Benchmark for Ho2O3 (Ia-3)

Young's modulus: measured: 175 GPa (powder, sonic resonance); 172 GPa (ceramic, 298 K, extrapolated to zero porosity); 169.4 GPa (polycrystal, sonic resonance) | calculated: r2SCAN+rVV10 183 GPa; r²SCAN 183 GPa